Simulation summary

1. HfZr2NbO8 in P-4m2, no. 115: SevenNet-l3i5 (machine-learned potential) ΔEf -3.1 eV per atom
2. calcite-type NaNO3, at 6 GPa: PBEsol volume 11 A^3/atom [expt.: NaNO3 (R-3c) at ambient pressure: volume = 12.48 Å³/atom (293 K, diffraction)]